DFT-LDA predicts that NbGa3 (I4/mmm) (on the lattice of NbAl3) has a density of states N(E) averaged over approximately EF ± 0.2 eV of 0.157 states/eV per atom and a Fermi velocity averaged over the Fermi surface of 3.458 10⁵ m/s.
GGA-PBEsol gives ordered RuGe₀.₅Si₀.₅ (P4/mmm) a density of states N(E) averaged over approximately EF ± 0.2 eV of 0.148 states/eV per atom, an orientationally averaged unscreened plasma frequency of 5.887 eV, a ħω_p,ab of 6.157 eV, an intraband plasma energy for polarisation parallel to the c axis of 5.307 eV, a ⟨ρλ⟩ (orientational average) of 15.21 10⁻¹⁶ Ω m² and a basal-plane ρλ of 14.15 10⁻¹⁶ Ω m².
revPBE+D3(BJ) gives hexagonal close-packed metallic lithium (-3% [0001] uniaxial strain) a density of states N(E) averaged over approximately EF ± 0.2 eV of 0.458 states/eV per atom, a Fermi velocity averaged over the Fermi surface of 7.550 10⁵ m/s, an orientationally averaged unscreened plasma frequency of 6.815 eV, a ħω_p,ab of 6.672 eV, an intraband plasma energy for polarisation parallel to the c axis of 7.094 eV and a ⟨ρλ⟩ (orientational average) of 8.833 10⁻¹⁶ Ω m². As measured, unstrained Li (Im-3m) has a plasma energy of 6.4 eV (by fitting optical data) and a plasma energy of 6.4 eV (Drude fit to optical data).
revPBE gives A15 V₃Co (remark: doubtful) a density of states N(E) averaged over approximately EF ± 0.2 eV of 0.755 states/eV per atom.
GGA-PBE predicts that SrNi₂As₂ (I4/mmm) has a density of states N(E) averaged over approximately EF ± 0.2 eV of 0.538 states/eV per atom.
GGA-PBE gives Li₃In₂ (R3̄m) a density of states N(E) averaged over approximately EF ± 0.2 eV of 0.216 states/eV per atom, an orientationally averaged unscreened plasma frequency of 5.351 eV, a ħω_p,ab of 5.702 eV, an intraband plasma energy for polarisation parallel to the c axis of 4.568 eV, a ⟨ρλ⟩ (orientational average) of 17.14 10⁻¹⁶ Ω m² and a basal-plane ρλ of 15.29 10⁻¹⁶ Ω m².
r²SCAN predicts that ScAl3 (Pm-3m) (on the lattice of RhAl3) has a density of states N(E) averaged over approximately EF ± 0.2 eV of 0.243 states/eV per atom, a Hill shear modulus of 128.9 GPa, an aggregate Young's modulus Y (VRH) of 312.8 GPa, a second-order elastic constant C11 of 327.2 GPa, a second-order elastic constant C12 of 109.1 GPa and a second-order elastic constant C44 of 144.1 GPa. Measurements on unstrained ScAl3 (L1_2, Pm-3m) find a shear modulus of 68 GPa (298 K) and a Young's modulus of 166 GPa (298 K).
r²SCAN predicts that rock-salt scandium monosulphide (Fm3̄m) (+2.25% [110] uniaxial strain) has a density of states N(E) averaged over approximately EF ± 0.2 eV of 0.515 states/eV per atom, a Fermi velocity averaged over the Fermi surface of 7.331 10⁵ m/s, a strain-induced change in total energy of 3.553 meV atom⁻¹ and an applied uniaxial stress (σ > 0 for tension) of 2.800 GPa.
r²SCAN gives B2 ScAg (Pm3̄m) ([001] axis strained by +3%, remaining dimensions unchanged) a density of states N(E) averaged over approximately EF ± 0.2 eV of 0.734 states/eV per atom, a Fermi velocity averaged over the Fermi surface of 5.083 10⁵ m/s, an orientationally averaged unscreened plasma frequency of 5.252 eV, a ħω_p,ab of 5.200 eV, an intraband plasma energy for polarisation parallel to the c axis of 5.355 eV and a ⟨ρλ⟩ (orientational average) of 10.25 10⁻¹⁶ Ω m².
GGA-PBEsol predicts that AgAu₃ (P3̄m1) has a density of states N(E) averaged over approximately EF ± 0.2 eV of 0.283 states/eV per atom, a Fermi velocity averaged over the Fermi surface of 12.59 10⁵ m/s, an orientationally averaged unscreened plasma frequency of 8.423 eV, a ħω_p,ab of 8.795 eV, an intraband plasma energy for polarisation parallel to the c axis of 7.625 eV and a ⟨ρλ⟩ (orientational average) of 8.915 10⁻¹⁶ Ω m².
GGA-PBE predicts that LaVBN (P4/nmm) has a density of states N(E) averaged over approximately EF ± 0.2 eV of 0.703 states/eV per atom, a spin polarisation of the electronic states near the Fermi level of -37.42 % and a maximum local spin moment of 0.374 μB.
r²SCAN predicts that CuAl₃ (Pm3̄m) has a density of states N(E) averaged over approximately EF ± 0.2 eV of 0.346 states/eV per atom and a Fermi velocity averaged over the Fermi surface of 12.57 10⁵ m/s.
r²SCAN predicts that NbRu₂Al (Fm3̄m) (pressurized to 6 GPa) has a density of states N(E) averaged over approximately EF ± 0.2 eV of 0.049 states/eV per atom.
GGA-PBE gives Ga₂PN (P3m1) a density of states N(E) averaged over approximately EF ± 0.2 eV of 0.091 states/eV per atom.
r²SCAN predicts that aluminium (Al) has a density of states N(E) averaged over approximately EF ± 0.2 eV of 0.349 states/eV per atom and a Fermi velocity averaged over the Fermi surface of 15.44 10⁵ m/s.
GGA-PBE gives Hf₂VCN₂ (P3m1) a density of states N(E) averaged over approximately EF ± 0.2 eV of 0.377 states/eV per atom.
RPBE gives TaMoCAs (P3m1) a density of states N(E) averaged over approximately EF ± 0.2 eV of 0.381 states/eV per atom and a Fermi velocity averaged over the Fermi surface of 3.107 10⁵ m/s.
GFN1-xTB (tight binding) gives titanium monosulphide (TiS) (P4/nmm) (cell parameters taken from ZrS) (remark: doubtful) a density of states N(E) averaged over approximately EF ± 0.2 eV of 7.305 states/eV per atom, a Fermi velocity averaged over the Fermi surface of 0.375 10⁵ m/s, a Hill shear modulus of 20.45 GPa, an aggregate Young's modulus Y (VRH) of 53.12 GPa, a VRH Poisson's ratio of 0.299 and a longitudinal sound speed in the polycrystalline material of 4.644 km/s.
GGA-PBEsol gives Nb₃Ag (Cmmm) (cell parameters taken from Mo₃Ag) a density of states N(E) averaged over approximately EF ± 0.2 eV of 0.662 states/eV per atom, a Fermi velocity averaged over the Fermi surface of 4.889 10⁵ m/s, an orientationally averaged unscreened plasma frequency of 6.327 eV and a ⟨ρλ⟩ (orientational average) of 8.432 10⁻¹⁶ Ω m².
LDA (VWN) predicts that Au5Sn (R32) has a density of states N(E) averaged over approximately EF ± 0.2 eV of 0.285 states/eV per atom.
GGA-PBE predicts that HfNbN (P3m1) (cell parameters taken from HfMoN) has a density of states N(E) averaged over approximately EF ± 0.2 eV of 0.252 states/eV per atom and a Fermi velocity averaged over the Fermi surface of 3.696 10⁵ m/s.
GGA-PBEsol predicts that KCuP (P6₃/mmc) has a density of states N(E) averaged over approximately EF ± 0.2 eV of 0.632 states/eV per atom.
optB88-vdW predicts that RhTa3 (Pm-3m) has a density of states N(E) averaged over approximately EF ± 0.2 eV of 1.182 states/eV per atom and a Fermi velocity averaged over the Fermi surface of 3.700 10⁵ m/s.
r²SCAN predicts that lithium aluminide (LiAl) (Fd3̄m) (cell parameters taken from LiZn) has a density of states N(E) averaged over approximately EF ± 0.2 eV of 0.129 states/eV per atom, a Hill shear modulus of 53.59 GPa, an aggregate Young's modulus Y (VRH) of 130.9 GPa, a second-order elastic constant C11 of 115.5 GPa, a second-order elastic constant C12 of 59.65 GPa and a second-order elastic constant C44 of 82.78 GPa.